UPS in P4/nmm, Cl-on-S substitution, substitution level 1/8 by PET-OMat-S (machine-learned potential) -> substitution energy 0.55 eV
Sc$_6$Se$_5$S (010) surface in C2/m, 11.4 Å thick layer by HSE06 -> density of states within about 0.2 eV of the Fermi energy 0.172 states/eV per atom
SrCo$_2$GeP in I4mm, Pb-on-Ge substitution, substitution level 1/5 by PBEsol -> substitution energy 1.46 eV
ordered CoSeBr$_{0.5}$Cl$_{0.5}$ in P-1 by r2SCAN+rVV10 (remark: doubtful) -> direction-averaged hole mass m$_h$ (harmonic mean) 2.381 m_0
Sc$_5$CuSe$_8$ in F-43m by HSE06 -> ρ 4.458 g/cc, ⟨d$_{NN}$⟩ 2.566 Å, lattice parameter along the a axis 11.11 Å, average nearest-neighbor distance around Se (CN = 4) 2.666 Å
Ag$_2$HgBr$_2$I$_2$ in P2, neutral native Hg interstitial, calculated in a cell of 28 atoms by HSE06 (remark: doubtful) -> theoretical largest gap near E$_F$ 1.736 eV
stannite Cu2HgGeS4 in I-42m by SOGGA -> theoretical HOMO-LUMO gap 0.023 eV
SrPtIn$_4$ in P2$_1$/m, neutral native In interstitial, 24-atom supercell, elemental reference states by SevenNet-l3i5 (machine-learned potential) -> formation enthalpy 1.02 eV
FeZnSnO$_4$ in Imma, neutral H at an interstitial site, calculated in a cell of 28 atoms by r2SCAN+rVV10 -> density of states within about 0.4 eV of the Fermi energy 0.137 states/eV per atom, spin polarization near E$_F$ -70.26 %, total spin magnetic moment of the cell 15.76 μB, maximum spin magnetic moment on a single atom 3.534 μB
SrCaMgPSb in Cmc2$_1$, neutral Mg-site vacancy, 30-atom supercell, elemental reference states by optB88-vdW (remark: doubtful: it includes the strain energy of another functional's geometry) -> formation enthalpy 2.67 eV
Cd$_3$S$_2$Te (010) surface in Imm2, 19.3 Å thick layer by PBEsol -> surface energy σ 0.43 J m-2
Al2S3 in C2/m, (100) surface, 22.3 Å film by rev-vdW-DF2 -> VBM depth below vacuum 6.31 eV
LaNiGe$_2$ (010) surface in Pnma, 10.5 Å thick layer by PBEsol -> density of states within about 0.2 eV of the Fermi energy 0.569 states/eV per atom
ScAlN2 in Pm, neutral Al vacancy (site 1 of 4), 32-atom cell, from the pure elements by PBEsol -> formation enthalpy 8.88 eV
Ti$_2$GeO$_6$ in P4$_2$/mnm by LDA+U -> direction-averaged hole mass m$_h$ (harmonic mean) 1.714 m_0
InGa$_2$As$_3$ in Pmm2 by r2SCAN -> lattice parameter along the a axis 4.104 Å, unit cell dimension b 12.34 Å, c-axis lattice parameter 5.820 Å
Y$_7$Pd$_2$S$_2$ (010) surface in Imm2, 22.3 Å thick layer by r2SCAN -> density of states within about 0.2 eV of the Fermi energy 0.960 states/eV per atom
W$_3$VS$_7$Se in Pm, neutral vanadium on the W site (next to 4 S and 2 Se), calculated in a cell of 24 atoms by r2SCAN+D3(BJ) -> density of states within about 0.4 eV of the Fermi energy 0.392 states/eV per atom
Ti$_3$NbRu$_3$Co in Amm2, Mn-on-Co substitution, substitution level 1/4 by LDA -> density of states within about 0.4 eV of the Fermi energy 0.688 states/eV per atom, spin polarization near E$_F$ 4.77 %, total spin magnetic moment of the cell 2.357 μB, maximum spin magnetic moment on a single atom 1.030 μB
InGaS$_2$Se (010) surface in Cm, 7.6 Å thick layer by PBEsol -> surface energy σ 0.30 J m-2
Hf2NbC3 in P-3m1, (10-10) surface, 8.4 Å film by r2SCAN+SOC (remark: doubtful: it includes the strain energy of another functional's geometry) -> surface energy σ 3.69 J m-2
LiCrGe$_2$O$_6$ in C2/c by HSE12 -> maximum spin magnetic moment on a single atom 2.564 μB [experimental value: LiCrGe2O6 (P21/c): ordered moment = 2.33 μB (for Cr)]
Sc$_3$Au$_2$Ga$_4$ (001) surface in C2/m, 7.3 Å thick layer by r2SCAN -> ⟨d$_{NN}$⟩ 2.674 Å, film thickness measured between the outermost atomic centers 5.556 Å, shortest interatomic distance 2.576 Å
Li2CdGeS4 in Pmn21, neutral Cd vacancy, 32-atom cell, from the pure elements by LDA (remark: doubtful: it includes the strain energy of another functional's geometry) -> formation enthalpy 4.56 eV
TiNi$_9$Zn$_2$ in P4/mmm, neutral Ni-site vacancy (site 2 of 4), calculated in a cell of 48 atoms by PBEsol -> density of states within about 0.4 eV of the Fermi energy 1.103 states/eV per atom, spin polarization near E$_F$ -26.95 %, total spin magnetic moment of the cell 8.47 μB, maximum spin magnetic moment on a single atom 0.498 μB
CrMn$_2$C in Cmcm by r2SCAN -> wavenumber of the lowest-lying optical phonon at the Brillouin zone centre (negative if imaginary) 161.4 cm^-1
MnFe$_2$Al in I4/mmm, Cd-on-Mn substitution, substitution level 1/8 by PBEsol -> substitution energy 2.48 eV
Pd5Al6 in C2/m, neutral Pd-on-Al antisite (13-fold site), 33-atom cell by r2SCAN+D3(BJ)-ATM -> density of states within about 0.4 eV of the Fermi energy 0.329 states/eV per atom
Co$_3$Pd (100) surface in I4/mmm, 7.2 Å thick layer by r2SCAN -> surface energy σ 2.14 J m-2
YInSe$_3$ in R3m, atomically thin sheet, 3L by rVV10 -> cleavage energy E$_{cl}$ 0.59 J m-2
Au$_2$Pd$_3$Sn$_2$ in C2/m, Cd-on-Au substitution, substitution level 1/8 by HSE12s -> density of states within about 0.4 eV of the Fermi energy 0.282 states/eV per atom
ZrCuGa in P-6m2 by r2SCAN -> density of states within about 0.4 eV of the Fermi energy 0.401 states/eV per atom